Task: estimate the HSE06@PBE result for BiSbSe<sub>2</sub>Te [R3m, rhombohedral].
Answer: calculated electronic band gap 0.70 eV
When BiSbSe2Te (alloy, R-3m) is measured, the band gap is 0.26 eV (5 K, onset of infrared transmittance).